Simulation summary

compound; symmetry; case; method; calculated band gap [eV]; experiment
wurtzite AlP; P63mc; -; PBEsol; 1.85; AlP (F-43m): band gap = 2.45 eV (300 K, indirect absorption edge)
InGaN2; -; film with its surfaces parallel to the (010) planes, ~12 Å thick, indexed on the ordered crystal's axes; HSE06@PBE; 1.43; -